formula; expt.; functional; volume [A^3/atom]
chiolite (Na5Al3F14); volume = 11.63 Å³/atom (diffraction); HSE06; 12